- LiBaGaP₂ (I-4m2), +2% uniaxial strain along [001], other dimensions held: HSE06@PBE calculated smallest direct gap 1.347 eV
- TaNbO₅ (Pmc2₁), -1.5% uniaxial strain along [010]: HSE06@PBE calculated smallest direct gap 4.561 eV
- NaLaZr₂O₆ (P4/mmm), at 16 GPa: HSE06+D3(BJ)-ATM calculated smallest direct gap 4.971 eV
- Sn₃SSe₅ (P3m1): DFT-HSE06 calculated smallest direct gap 1.434 eV [experiment: Sn3SSe5 (alloy, P-3m1): optical gap 1.41 eV (300 K, piezoreflectance)]